DFT results

Compound & Symmetry & Case & Functional & Result & experiment \\
\hline
B1 ScN & - & (001) face, 9.0 Å film & PBE & surface energy σ 1.2 J/m^2 & - \\
AgSe3 & Im-3m, #229 & - & PET-OMAD-S (machine-learned potential) & G_Hill 19.33 GPa; Young's modulus (Voigt–Reuss–Hill average) 53.19 GPa; C11 133.4 GPa; C12 40.12 GPa; C44 9.70 GPa; maximum zone-centre vibrational frequency of the computational cell 150.4 cm-1 & - \\
C & R-3m & sheet, 3 layers & vdW-DF-cx & work function Φ 4.5 eV & C (graphene, P63/mmc): work function 4.5 eV (monolayer, UPS) \\
hcp Zn & P63/mmc & (10-10) surface, 6.8 Å film & PBE & work function Φ 4.3 eV & Zn (P63/mmc): work function 4.3 eV (value at 0 K) \\